Simulation summary

Crystal, Symmetry, System, Method, Remark, Result, experiment
ZnGeTe₂, P4/mmm, with the lattice vectors of ZnCdTe₂, PBE, -, electronic density of states near the Fermi level (within about 0.2 eV) 0.269 states/eV per atom; mean Fermi speed 5.243 10⁵ m/s, -
CoNi₂Al, R3̄m, with the lattice vectors of CoCu₂Al, PBEsol, -, electronic density of states near the Fermi level (within about 0.2 eV) 1.018 states/eV per atom; mean Fermi speed 2.825 10⁵ m/s; DOS spin polarization near E_F -51.83 %; largest local spin magnetic moment μ_spin 1.737 μB, -
half-Heusler NiMnSb, -, at p = 5 GPa, PBEsol, -, "electronic density of states near the Fermi level (within about 0.2 eV) 0.248 states/eV per atom; mean Fermi speed 7.978 10⁵ m/s; DOS spin polarization near E_F 82.45 %; largest local spin magnetic moment μ_spin 3.570 μB; ħω_p (directional average) 5.354 eV; product of resistivity and electron mean free path, averaged over directions 15.01 10⁻¹⁶ Ω m²", "NiMnSb (F-43m): plasma energy = 4.46 eV (film, 300 K, IR reflectance); NiMnSb (half-Heusler, F-43m) at ambient pressure: ordered moment = 3.85 μB (for Mn, spin moment only, XMCD sum rules)"
AuScAg₂, Fm3̄m, with the lattice vectors of AuScZn₂, PBE, -, electronic density of states near the Fermi level (within about 0.2 eV) 0.615 states/eV per atom; mean Fermi speed 5.549 10⁵ m/s, -
PtCu₃Sn₄, P2/m, +1% isotropic strain within the (010) plane, r²SCAN+SOC, -, electronic density of states near the Fermi level (within about 0.2 eV) 0.350 states/eV per atom, -
B2 MgLa, Pm-3m, -1% biaxial strain in the (001) plane, PBE, -, electronic density of states near the Fermi level (within about 0.2 eV) 1.063 states/eV per atom; mean Fermi speed 3.505 10⁵ m/s; E_strain 0.877 meV/atom; average in-plane stress (σ_xx + σ_yy)/2 (tensile > 0) -0.443 GPa, -
SrAuSi₃, I4mm, +2.25% isotropic strain within the (001) plane, PBEsol, -, electronic density of states near the Fermi level (within about 0.2 eV) 0.300 states/eV per atom; average in-plane stress (σ_xx + σ_yy)/2 (tensile > 0) 2.929 GPa, -
BVGe₂, R3m, -, PBE, not the ground state, electronic density of states near the Fermi level (within about 0.2 eV) 0.791 states/eV per atom; mean Fermi speed 2.838 10⁵ m/s; DOS spin polarization near E_F 22.05 %; largest local spin magnetic moment μ_spin 2.353 μB, -
Nb₄CN₃, Cmmm, -, LDA, -, electronic density of states near the Fermi level (within about 0.2 eV) 0.416 states/eV per atom, -
indium, Fm3̄m, -, LDA, -, electronic density of states near the Fermi level (within about 0.2 eV) 0.435 states/eV per atom; mean Fermi speed 14.90 10⁵ m/s; second-order elastic constant C11 46.86 GPa; second-order elastic constant C12 48.90 GPa; second-order elastic constant C44 9.51 GPa, -
Co₃Cu₃Sb₂, P4̄m2, -, BLYP, -, electronic density of states near the Fermi level (within about 0.2 eV) 0.922 states/eV per atom; DOS spin polarization near E_F -40.73 %; largest local spin magnetic moment μ_spin 0.978 μB, -
Pb₅C₃Ge₂, R3m, at p = 1 GPa, PBE, -, electronic density of states near the Fermi level (within about 0.2 eV) 0.262 states/eV per atom, -
MnCoSb₂As₂, Pm, [010]–[001] shear strain: +1.8%, PBE, -, electronic density of states near the Fermi level (within about 0.2 eV) 0.444 states/eV per atom; DOS spin polarization near E_F -35.35 %; largest local spin magnetic moment μ_spin 2.291 μB; E_strain 0.824 meV/atom; stress in shear 0.784 GPa, -
Ti₃Al₅, Pmmm, -, rSCAN, -, electronic density of states near the Fermi level (within about 0.2 eV) 0.532 states/eV per atom, -
Ge4SnC3, P3m1, +1% biaxial strain in the (0001) plane, PBE, -, electronic density of states near the Fermi level (within about 0.2 eV) 0.215 states/eV per atom; E_strain 1.986 meV/atom; average in-plane stress (σ_xx + σ_yy)/2 (tensile > 0) 2.062 GPa, -
rocksalt zirconium nitride, Fm3̄m, uniaxial strain ε = +2% along [111], rSCAN, -, electronic density of states near the Fermi level (within about 0.2 eV) 0.316 states/eV per atom; mean Fermi speed 10.45 10⁵ m/s, -
PtSn4, Ccce, "+1.5% biaxial strain in the (001) plane, other dimensions held", PBEsol, -, electronic density of states near the Fermi level (within about 0.2 eV) 0.341 states/eV per atom; average in-plane stress (σ_xx + σ_yy)/2 (tensile > 0) 2.295 GPa, -
WVO4, Cmmm, -, PBEsol, -, electronic density of states near the Fermi level (within about 0.2 eV) 0.498 states/eV per atom; DOS spin polarization near E_F 46.87 %; largest local spin magnetic moment μ_spin 1.452 μB, -
Li₃Ag₃Sn₂, R3m, uniaxial strain ε = -0.5% along [11̄00], PBE, -, electronic density of states near the Fermi level (within about 0.2 eV) 0.258 states/eV per atom; E_strain -0.116 meV/atom; uniaxial tensile stress (negative in compression) 0.086 GPa, -
Hf2Zr2TiN5, Immm, -1% biaxial strain in the (010) plane, r2SCAN, -, electronic density of states near the Fermi level (within about 0.2 eV) 0.320 states/eV per atom; E_strain 4.706 meV/atom; average in-plane stress (σ_xx + σ_yy)/2 (tensile > 0) -6.610 GPa, -
L12 Ni3Ge, Pm-3m, on the lattice of Ni3Si, LDA, doubtful, electronic density of states near the Fermi level (within about 0.2 eV) 0.436 states/eV per atom, -
CrGeTe2, Pnnm, -, PBE, -, electronic density of states near the Fermi level (within about 0.2 eV) 0.261 states/eV per atom; DOS spin polarization near E_F 97.91 %; largest local spin magnetic moment μ_spin 3.447 μB, -
L12 YPt₃, -, -, r²SCAN+SOC, -, electronic density of states near the Fermi level (within about 0.2 eV) 0.663 states/eV per atom; mean Fermi speed 4.011 10⁵ m/s; G_VRH 78.59 GPa; modulus of elasticity (Hill average) 206.8 GPa; second-order elastic constant C11 265.5 GPa; second-order elastic constant C12 147.4 GPa, -
Cr₂O₃S₃, Cmm2, -, PBE+D3(BJ), doubtful, electronic density of states near the Fermi level (within about 0.2 eV) 0.202 states/eV per atom; DOS spin polarization near E_F 65.87 %, -
Mg₂Bi, P6̄m2, -, PBE, -, electronic density of states near the Fermi level (within about 0.2 eV) 0.542 states/eV per atom; mean Fermi speed 8.543 10⁵ m/s; ΔE (vs. P6/mmm phase) -52.42 meV/atom, -
MnRuO₃, R3c, -1% isotropic strain within the (0001) plane, RPBE, -, electronic density of states near the Fermi level (within about 0.2 eV) 0.393 states/eV per atom; DOS spin polarization near E_F 97.06 %; largest local spin magnetic moment μ_spin 3.474 μB, -
Mn₃Ru₃AsP₂, P6̄, with the lattice vectors of Mn₃Ni₃AsP₂, WC, -, electronic density of states near the Fermi level (within about 0.2 eV) 0.876 states/eV per atom; DOS spin polarization near E_F 12.48 %; largest local spin magnetic moment μ_spin 2.524 μB, -
Ta₃NbAl₄, I4/mmm, with the lattice vectors of Ta₃NbRu₄, rSCAN, -, electronic density of states near the Fermi level (within about 0.2 eV) 0.644 states/eV per atom, -
TiPt₂NiSi₄, Pm, "under biaxial strain of +2% in the (010) plane, other dimensions fixed", PBE, -, electronic density of states near the Fermi level (within about 0.2 eV) 0.590 states/eV per atom; E_strain 12.16 meV/atom; average in-plane stress (σ_xx + σ_yy)/2 (tensile > 0) 6.226 GPa, -
tetragonal tungsten disilicide, -, -, PBE+rVV10L, -, electronic density of states near the Fermi level (within about 0.2 eV) 0.082 states/eV per atom, -
cobalt monosilicide, Pm3̄m, with the lattice vectors of OsSi, LDA, -, electronic density of states near the Fermi level (within about 0.2 eV) 0.930 states/eV per atom; DOS spin polarization near E_F -50.25 %; largest local spin magnetic moment μ_spin 0.639 μB, -
Pt₂PdNiGe₄, Pm, -, WC, -, electronic density of states near the Fermi level (within about 0.2 eV) 0.290 states/eV per atom, -